Relaxed structures from a DFT study of Pd on Mg's site in MgO (Fm-3m)

They can include metastable forms, forms that only their symmetry keeps from distorting, and reference structures, such as a clean host or a free molecule. Many lattices were held, and may come from another functional.

A supercell with the defect (31 Mg, 32 O and 1 Pd atoms, charge +2), relaxed in r2SCAN:
64
Lattice="0 8.3859 0 -8.3859 0 0 0 0 8.3859" pbc="T T T"
O -6.359 0.001 0
Mg -4.194 0.001 0
O -2.029 0.001 0
Pd -0.001 0.001 0
O -0.001 2.028 0
Mg -6.257 2.131 0
O -4.194 2.072 0
Mg -2.131 2.131 0
O -6.316 4.194 0
Mg -4.194 4.194 0
O -2.072 4.194 0
Mg -0.001 4.193 0
Mg -6.257 6.257 0
O -4.194 6.316 0
Mg -2.131 6.257 0
O -0.001 6.359 0
O -0.001 0.001 2.028
Mg -6.256 0.001 2.13
O -4.194 0.001 2.071
Mg -2.13 0.001 2.13
O -6.303 2.084 2.083
Mg -4.194 2.106 2.105
O -2.084 2.084 2.083
Mg -0.001 2.131 2.13
Mg -6.282 4.194 2.105
O -4.194 4.194 2.086
Mg -2.106 4.194 2.105
O -0.001 4.194 2.071
O -6.303 6.303 2.083
Mg -4.194 6.282 2.105
O -2.084 6.303 2.083
Mg -0.001 6.257 2.13
O -6.316 0.001 4.193
Mg -4.194 0.001 4.193
O -2.072 0.001 4.193
Mg -0.001 0.001 4.193
Mg -6.281 2.106 4.193
O -4.194 2.087 4.193
Mg -2.106 2.106 4.193
O -0.001 2.072 4.193
O -6.301 4.194 4.193
Mg -4.194 4.194 4.193
O -2.087 4.194 4.193
Mg -0.001 4.194 4.193
Mg -6.282 6.282 4.193
O -4.194 6.301 4.193
Mg -2.106 6.282 4.193
O -0.001 6.316 4.193
Mg -6.256 0.001 6.256
O -4.194 0.001 6.315
Mg -2.131 0.001 6.256
O -6.303 2.084 6.303
Mg -4.194 2.106 6.281
O -2.084 2.084 6.302
Mg -0.001 2.131 6.256
Mg -6.282 4.194 6.281
O -4.194 4.194 6.3
Mg -2.106 4.194 6.281
O -0.001 4.194 6.315
O -6.303 6.303 6.302
Mg -4.194 6.282 6.281
O -2.084 6.303 6.302
Mg -0.001 6.257 6.256
O -0.001 0.001 6.359

A supercell with the defect (107 Mg, 108 O and 1 Pd atoms, charge +2), relaxed in r2SCAN:
216
Lattice="0 12.5789 0 -12.5789 0 0 0 0 12.5789" pbc="T T T"
O -10.552 0 0
Mg -8.322 0 0
O -6.29 0 0
Mg -4.257 0 0
O -2.028 0 0
Pd 0 0 0
O 0 2.028 0
Mg -10.446 2.134 0
O -8.396 2.08 0
Mg -6.29 2.107 0
O -4.184 2.08 0
Mg -2.134 2.134 0
O -10.5 4.184 0
Mg -8.378 4.202 0
O -6.29 4.189 0
Mg -4.202 4.202 0
O -2.08 4.184 0
Mg 0 4.257 0
Mg -10.472 6.29 0
O -8.391 6.29 0
Mg -6.29 6.29 0
O -4.189 6.29 0
Mg -2.107 6.29 0
O 0 6.29 0
Mg 0 8.322 0
O -10.5 8.396 0
Mg -8.378 8.378 0
O -6.29 8.391 0
Mg -4.201 8.378 0
O -2.08 8.396 0
Mg -10.446 10.445 0
Mg -2.134 10.445 0
O -8.396 10.499 0
Mg -6.29 10.472 0
O -4.183 10.499 0
O 0 10.551 0
O 0 0 2.028
Mg -10.445 0 2.134
O -8.396 0 2.08
Mg -6.29 0 2.107
O -4.184 0 2.08
Mg -2.133 0 2.134
O -10.498 2.082 2.081
Mg -8.379 2.103 2.103
O -6.29 2.092 2.092
Mg -4.2 2.103 2.103
O -2.082 2.082 2.082
Mg 0 2.134 2.134
Mg -10.476 4.201 2.103
O -8.391 4.188 2.091
Mg -6.29 4.196 2.1
O -4.188 4.188 2.091
Mg -2.103 4.201 2.103
O 0 4.184 2.08
O -10.487 6.29 2.092
Mg -8.383 6.29 2.1
O -6.29 6.29 2.094
Mg -4.196 6.29 2.1
O -2.092 6.29 2.092
Mg 0 6.29 2.107
Mg -10.476 8.379 2.103
O -8.391 8.391 2.091
Mg -6.29 8.383 2.1
O -4.188 8.391 2.091
Mg -2.103 8.379 2.103
O 0 8.396 2.08
Mg 0 10.446 2.134
O -10.498 10.498 2.081
Mg -8.379 10.476 2.103
O -6.29 10.487 2.092
Mg -4.2 10.476 2.103
O -2.082 10.498 2.082
O -10.5 0 4.183
Mg -8.378 0 4.201
O -6.29 0 4.188
Mg -4.202 0 4.201
O -2.08 0 4.184
Mg -10.476 2.103 4.2
O -8.391 2.091 4.188
Mg -6.29 2.1 4.196
O -4.188 2.091 4.188
Mg -2.103 2.103 4.201
O 0 2.08 4.183
O -10.488 4.188 4.188
Mg -8.384 4.196 4.196
O -6.29 4.191 4.19
Mg -4.196 4.196 4.196
O -2.091 4.188 4.188
Mg 0 4.202 4.202
Mg -10.479 6.29 4.196
O -8.389 6.29 4.19
Mg -6.29 6.29 4.195
O -4.191 6.29 4.19
Mg -2.1 6.29 4.196
O 0 6.29 4.188
O -10.488 8.391 4.188
Mg -8.384 8.384 4.195
O -6.29 8.389 4.19
Mg -4.196 8.384 4.195
O -2.091 8.391 4.188
Mg 0 8.378 4.201
Mg -10.476 10.476 4.2
O -8.391 10.488 4.188
Mg -6.29 10.479 4.196
O -4.188 10.488 4.188
Mg -2.103 10.476 4.2
O 0 10.5 4.183
Mg 0 0 4.257
Mg -10.472 0 6.289
O -8.391 0 6.289
Mg -6.29 0 6.289
O -4.189 0 6.289
Mg -2.107 0 6.289
O 0 0 6.29
O -10.487 2.092 6.289
Mg -8.383 2.1 6.29
O -6.29 2.094 6.289
Mg -4.196 2.1 6.29
O -2.092 2.092 6.289
Mg 0 2.107 6.29
Mg -10.479 4.196 6.29
O -8.389 4.191 6.289
Mg -6.29 4.195 6.289
O -4.191 4.191 6.289
Mg -2.1 4.196 6.29
O 0 4.189 6.289
O -10.485 6.29 6.289
Mg -8.384 6.29 6.289
O -6.29 6.29 6.289
Mg -4.195 6.29 6.289
O -2.094 6.29 6.289
Mg 0 6.29 6.289
Mg -10.479 8.383 6.289
O -8.389 8.389 6.289
Mg -6.29 8.384 6.289
O -4.191 8.389 6.289
Mg -2.1 8.383 6.289
O 0 8.391 6.289
O -10.487 10.487 6.289
Mg -8.383 10.479 6.289
O -6.29 10.485 6.289
Mg -4.196 10.479 6.289
O -2.092 10.487 6.289
Mg 0 10.472 6.289
Mg 0 0 8.322
O -10.499 0 8.396
Mg -8.378 0 8.378
O -6.29 0 8.39
Mg -4.202 0 8.377
O -2.08 0 8.395
Mg -10.476 2.103 8.379
O -8.391 2.091 8.391
Mg -6.29 2.1 8.383
O -4.188 2.091 8.391
Mg -2.103 2.103 8.378
O 0 2.08 8.396
O -10.488 4.188 8.391
Mg -8.384 4.196 8.383
O -6.29 4.191 8.388
Mg -4.196 4.196 8.383
O -2.091 4.188 8.391
Mg 0 4.201 8.378
Mg -10.479 6.29 8.383
O -8.389 6.29 8.388
Mg -6.29 6.29 8.384
O -4.191 6.29 8.388
Mg -2.1 6.29 8.383
O 0 6.29 8.39
O -10.488 8.391 8.391
Mg -8.384 8.384 8.383
O -6.29 8.389 8.388
Mg -4.196 8.384 8.383
O -2.091 8.391 8.391
Mg 0 8.378 8.377
Mg -10.476 10.476 8.378
O -8.391 10.488 8.391
Mg -6.29 10.479 8.383
O -4.188 10.488 8.391
Mg -2.103 10.476 8.378
O 0 10.499 8.395
Mg -10.445 0 10.445
Mg -2.133 0 10.445
Mg 0 2.134 10.445
Mg 0 10.445 10.445
O -8.396 0 10.499
Mg -6.29 0 10.472
O -4.184 0 10.499
O -10.498 2.082 10.498
Mg -8.379 2.103 10.476
O -6.29 2.092 10.487
Mg -4.201 2.103 10.476
O -2.082 2.082 10.497
Mg -10.476 4.201 10.476
O -8.391 4.188 10.488
Mg -6.29 4.196 10.479
O -4.188 4.188 10.488
Mg -2.103 4.2 10.476
O 0 4.183 10.499
O -10.487 6.29 10.487
Mg -8.383 6.29 10.479
O -6.29 6.29 10.485
Mg -4.196 6.29 10.479
O -2.092 6.29 10.487
Mg 0 6.29 10.472
Mg -10.476 8.379 10.476
O -8.391 8.391 10.488
Mg -6.29 8.383 10.479
O -4.188 8.391 10.488
Mg -2.103 8.379 10.476
O 0 8.396 10.499
O -10.498 10.498 10.497
Mg -8.379 10.476 10.476
O -6.29 10.487 10.487
Mg -4.2 10.476 10.476
O -2.082 10.498 10.497
O 0 0 10.551

A supercell with the defect (31 Mg, 32 O and 1 Pd atoms, charge +2), relaxed in HSE06 with r2SCAN's correction to the forces for the k-mesh:
64
Lattice="0 8.3936 0 -8.3936 0 0 0 0 8.3936" pbc="T T T"
O -6.385 0.001 0
Mg -4.198 0.001 0
O -2.01 0 0
Pd -0.001 0.001 0
O -0.001 2.01 0
Mg -6.262 2.133 0
O -4.198 2.072 0
Mg -2.133 2.133 0
O -6.324 4.198 0
Mg -4.198 4.198 0
O -2.072 4.197 0
Mg -0.001 4.197 0
Mg -6.263 6.263 0
O -4.198 6.324 0
Mg -2.133 6.263 0
O -0.001 6.385 0
O -0.001 0.001 2.009
Mg -6.263 0.001 2.132
O -4.198 0.001 2.071
Mg -2.133 0.001 2.132
O -6.309 2.086 2.086
Mg -4.198 2.108 2.107
O -2.086 2.086 2.086
Mg -0.001 2.133 2.132
Mg -6.288 4.198 2.107
O -4.198 4.198 2.087
Mg -2.108 4.198 2.107
O -0.001 4.197 2.071
O -6.309 6.309 2.086
Mg -4.198 6.287 2.107
O -2.087 6.309 2.086
Mg -0.001 6.263 2.132
O -6.324 0.001 4.197
Mg -4.198 0.001 4.197
O -2.072 0.001 4.197
Mg -0.001 0.001 4.197
Mg -6.287 2.108 4.197
O -4.198 2.088 4.197
Mg -2.108 2.108 4.197
O -0.001 2.072 4.197
O -6.307 4.198 4.197
Mg -4.198 4.197 4.197
O -2.088 4.198 4.197
Mg -0.001 4.198 4.197
Mg -6.287 6.287 4.197
O -4.198 6.307 4.197
Mg -2.108 6.287 4.197
O -0.001 6.324 4.197
Mg -6.262 0.001 6.262
O -4.198 0.001 6.323
Mg -2.132 0.001 6.262
O -6.309 2.087 6.308
Mg -4.198 2.108 6.287
O -2.086 2.086 6.308
Mg -0.001 2.133 6.262
Mg -6.287 4.198 6.287
O -4.198 4.198 6.306
Mg -2.108 4.198 6.287
O -0.001 4.198 6.323
O -6.309 6.309 6.308
Mg -4.198 6.287 6.287
O -2.086 6.309 6.308
Mg -0.001 6.263 6.262
O -0.001 0.001 6.384

A supercell with the defect (31 Mg, 32 O and 1 Pd atoms, charge +2), relaxed in PBEsol with r2SCAN's correction to the forces for the k-mesh:
64
Lattice="0 8.4158 0 -8.4158 0 0 0 0 8.4158" pbc="T T T"
O -6.393 0 0
Mg -4.209 0.001 0
O -2.024 0.001 0
Pd -0.001 0.001 0
O -0.001 2.024 0
Mg -6.281 2.136 0
O -4.209 2.077 0
Mg -2.136 2.136 0
O -6.34 4.209 0
Mg -4.209 4.209 0
O -2.077 4.209 0
Mg -0.001 4.208 0
Mg -6.281 6.281 0
O -4.209 6.34 0
Mg -2.136 6.281 0
O -0.001 6.393 0
O -0.001 0.001 2.023
Mg -6.281 0.001 2.135
O -4.209 0.001 2.076
Mg -2.136 0.001 2.135
O -6.325 2.092 2.091
Mg -4.209 2.113 2.112
O -2.092 2.092 2.091
Mg -0.001 2.136 2.135
Mg -6.304 4.209 2.112
O -4.209 4.209 2.093
Mg -2.113 4.209 2.112
O -0.001 4.209 2.076
O -6.325 6.325 2.091
Mg -4.209 6.304 2.112
O -2.092 6.325 2.091
Mg -0.001 6.281 2.135
O -6.34 0.001 4.208
Mg -4.209 0.001 4.208
O -2.077 0.001 4.208
Mg -0.001 0.001 4.208
Mg -6.304 2.113 4.208
O -4.209 2.094 4.208
Mg -2.113 2.113 4.208
O -0.001 2.077 4.208
O -6.324 4.209 4.208
Mg -4.209 4.209 4.208
O -2.094 4.209 4.208
Mg -0.001 4.209 4.208
Mg -6.304 6.304 4.208
O -4.209 6.323 4.208
Mg -2.113 6.304 4.208
O -0.001 6.34 4.208
Mg -6.281 0.001 6.28
O -4.209 0.001 6.339
Mg -2.136 0.001 6.28
O -6.325 2.092 6.324
Mg -4.209 2.113 6.303
O -2.092 2.092 6.324
Mg -0.001 2.136 6.28
Mg -6.304 4.209 6.303
O -4.209 4.209 6.323
Mg -2.113 4.209 6.303
O -0.001 4.209 6.339
O -6.325 6.325 6.324
Mg -4.209 6.304 6.303
O -2.092 6.325 6.324
Mg -0.001 6.281 6.28
O -0.001 0.001 6.392
